DFT results

formula	space group	case	theory	remark	result	observed
SrMoF₆	No. 166	-	DFT (PBEsol)	-	density of states within about 0.2 eV of the Fermi level 0.977 states/eV per atom; spin polarisation near the Fermi level 100 %; largest spin moment on one atom 1.048 μB	-
MnCo₂Pb	No. 225	-1.5% uniaxial strain along [001]	DFT-LDA	-	density of states within about 0.2 eV of the Fermi level 0.375 states/eV per atom; mean Fermi velocity 5.067 10⁵ m/s; spin polarisation near the Fermi level 63.87 %; largest spin moment on one atom 3.058 μB	-
FeO	No. 194	-	DFT-LDA	-	density of states within about 0.2 eV of the Fermi level 0.624 states/eV per atom; mean Fermi velocity 2.045 10⁵ m/s; spin polarisation near the Fermi level -68.60 %; largest spin moment on one atom 3.353 μB	FeO (Fm-3m): ordered moment = 4.03 μB (for Fe, for the composition Fe₀.₉₉O, at 8 K, by neutron diffraction, on a powder)
Mg₂Pd₆B	No. 225	-	rVV10	-	density of states within about 0.2 eV of the Fermi level 0.353 states/eV per atom	-
zinc-blende SnGe	-	-	DFT (PBEsol)	-	density of states within about 0.2 eV of the Fermi level 0.043 states/eV per atom; shear modulus (Hill average) 31.15 GPa; Young's modulus (Hill average) 78.20 GPa; elastic constant C11 83.06 GPa; elastic constant C12 38.32 GPa; elastic constant C44 38.89 GPa	-
PtFe₄Ni₃	No. 5	+3% uniaxial strain along [100]	HSE06 hybrid DFT	-	density of states within about 0.2 eV of the Fermi level 0.296 states/eV per atom; spin polarisation near the Fermi level -32.11 %; largest spin moment on one atom 3.315 μB	-
Ga₃AlBSb₅	No. 160	-	BLYP	-	density of states within about 0.2 eV of the Fermi level 0.035 states/eV per atom	-
Nb₂MnFeIr₂Al₂	No. 115	+1.5% biaxial strain in the (001) plane, other dimensions held	PBEsol+SOC	-	density of states within about 0.2 eV of the Fermi level 0.280 states/eV per atom; largest spin moment on one atom 1.276 μB; largest orbital moment on one atom, in size 0.015 μB	-
Gd₂Zn₂In	No. 127	-	DFT (PBEsol)	-	density of states within about 0.2 eV of the Fermi level 0.796 states/eV per atom; spin polarisation near the Fermi level -46.19 %; shear modulus (Hill average) 35.43 GPa; Young's modulus (Hill average) 90.19 GPa; elastic constant C11 114.1 GPa; elastic constant C12 24.46 GPa	-
MnFe6	C2/m	+3% uniaxial strain along [010]	DFT (PBEsol)	not the ground state; doubtful	density of states within about 0.2 eV of the Fermi level 1.534 states/eV per atom; spin polarisation near the Fermi level -2.92 %; largest spin moment on one atom 1.247 μB; energy relative to the unstrained cell 12.02 meV/atom; uniaxial stress, positive in tension 10.28 GPa	-
PtPdNi2SiGe3	Pm	-1.6% uniaxial strain along [001]	DFT (PBEsol)	-	density of states within about 0.2 eV of the Fermi level 0.307 states/eV per atom; energy relative to the unstrained cell 1.549 meV/atom; uniaxial stress, positive in tension -2.189 GPa	-
VMnFe4	F-43m	-	SCAN	doubtful	density of states within about 0.2 eV of the Fermi level 0.503 states/eV per atom; spin polarisation near the Fermi level -47.59 %; largest spin moment on one atom 3.783 μB	-
Ti5C3P2	R-3m	-	DFT (PBEsol)	-	density of states within about 0.2 eV of the Fermi level 0.535 states/eV per atom	-
ScPtAuCu	No. 47	-	LAK	-	density of states within about 0.2 eV of the Fermi level 0.634 states/eV per atom; mean Fermi velocity 4.141 10⁵ m/s	-
Ba₂IrO₆	No. 225	+4.5% biaxial strain in the (110) plane	r2SCAN meta-GGA	-	density of states within about 0.2 eV of the Fermi level 0.684 states/eV per atom; energy relative to the unstrained cell 17.91 meV/atom; mean in-plane stress, positive in tension 3.976 GPa	-
Ti₂W₃Ni	No. 5	at 6 GPa	DFT (PBEsol)	-	density of states within about 0.2 eV of the Fermi level 0.959 states/eV per atom	-